Simulation summary

According to DFT (r2SCAN), La2TaNb3Co4 (C222) has a mass density of 8.611 g/cc, an average nearest-neighbor distance of 2.641 angstrom, a unit-cell parameter a of 6.110 angstrom, a length of lattice vector b of 10.09 angstrom, a lattice parameter c of 6.091 angstrom and a mean bond length between the Co site and its 5 nearest neighbours of 2.503 angstrom.
According to hybrid DFT (HSE06), BaFeO3 (Pm-3m) (-0.75% biaxial strain in the (001) plane) has an atomic volume of 12.1 Å^3/atom. Experimentally, unstrained BaFeO3 (R3m) has a volume of 13.08 Å³/atom (293 K, diffraction).
At the PET-OMat-S (machine-learned potential) level, the barium bismuth zirconium oxide BaBi2ZrO6 (R-3, rhombohedral) (at 4.5 GPa) shows an atomic volume of 16.9 Å^3/atom.
According to DFT (LDA), CsPS2 (R-3m, rhombohedral) has an atomic volume of 22.5 Å^3/atom.
According to SevenNet-0+D3(BJ) (machine-learned potential), ZrP2O6F2 (P-3m1, trigonal) (+2% biaxial strain in the (0001) plane) has a lowest zone-center optical phonon frequency (negative if imaginary) of 52.94 1/cm.
According to DFT-PBEsol, Na2CdGeSe4 (I-42m, tetragonal) has a formation energy of -0.69 eV/atom.
According to DFT-PBEsol, Co2FeAl intermetallic (Fm-3m, cubic) (-3.6% uniaxial strain along [001], other dimensions held) has a lowest zone-center optical phonon frequency (negative if imaginary) of 265.1 1/cm.
At the hybrid DFT (HSE06) level, 4H-ZnS (P6_3mc, hexagonal) shows a calculated minimum direct energy gap of 3.435 eV. In experiments on it, the band gap is 3.85 eV (4H).
At the DFT (r2SCAN) level, half-Heusler TiIrAs (F-43m, cubic) shows an atomic volume of 17.2 Å^3/atom.
At the DFT (LDA) level, the cesium scandium manganese chloride CsScMnCl6 (P312, trigonal) shows a maximum local spin moment of 4.295 μB.
According to DFT (r2SCAN), ordered Zn0.25Hg0.75Se0.25Te0.75 (R3m, rhombohedral) has a formation energy of -0.28 eV/atom.
At the DFT (r2SCAN) level, Ga4N3As (P3m1) shows a density of states within about 0.2 eV of the Fermi energy of 0.094 states/eV per atom.
According to r²SCANh+SOC, the gallium aluminum antimonide Ga2AlSb3 (Cm, monoclinic) has an atomic volume of 28.8 Å^3/atom.
According to DFT (r2SCAN), ordered Hg0.25Zn0.75Se0.5Te0.5 (P3m1, trigonal) (-1.5% uniaxial strain along [11-20]) has an E(ε) − E(0) of 1.169 meV per atom and a uniaxial normal stress (compression negative) of -0.900 GPa.
According to r²SCAN+rVV10, SrPbSO6 (P312) has a calculated minimum direct energy gap of 2.106 eV.
According to DFT-PBEsol, HfTiNiSi3 (Amm2) has an atomic volume of 14.6 Å^3/atom.
At the hybrid DFT (HSE06) level, La4Ir4NiPd intermetallic (C2/m, monoclinic) shows an atomic volume of 21.3 Å^3/atom.
According to sX-LDA, the hafnium selenide HfSe2 (R-3m, rhombohedral) (at 4 GPa) has a calculated bandgap energy of 0.16 eV. Measurements on HfSe2 (P-3m1) at ambient pressure find a band gap of 1.1 eV.
According to DFT (r2SCAN), LaTaNbAu2 intermetallic (I-4m2, tetragonal) has a formation energy of -0.15 eV/atom.
At the DFT-PBEsol level, the rubidium magnesium antimonide RbMgSb (P4/nmm, tetragonal) shows a lowest zone-center optical phonon frequency (negative if imaginary) of 62.30 1/cm.
At the DFT-PBEsol level, orthorhombic MgSiN2 (Pna21) (-0.8% biaxial strain in the (001) plane) shows an E(ε) − E(0) of 1.719 meV per atom and a mean biaxial stress (tension positive) of -3.271 GPa.
According to DFT (r2SCAN), HfRuFeAl (F-43m) (remark: doubtful; without LO-TO splitting) has a top zone-centre optical mode of 268 1/cm.
At the r²SCAN+D3(BJ) level, TaPt2SSe5 (P3m1) (+1.6% biaxial strain in the (0001) plane, other dimensions held) shows a density of states within about 0.2 eV of the Fermi energy of 0.252 states/eV per atom, an E(ε) − E(0) of 6.869 meV per atom and a mean biaxial stress (tension positive) of 3.072 GPa.
According to r²SCAN+rVV10, MnPt2 intermetallic (Immm, orthorhombic) (on the lattice of VPt2) has a density of states within about 0.2 eV of the Fermi energy of 0.914 states/eV per atom, a ⟨vF⟩ of 3.924 10⁵ m/s, a spin polarization around the Fermi energy of 34.09 % and a maximum local spin moment of 3.937 μB.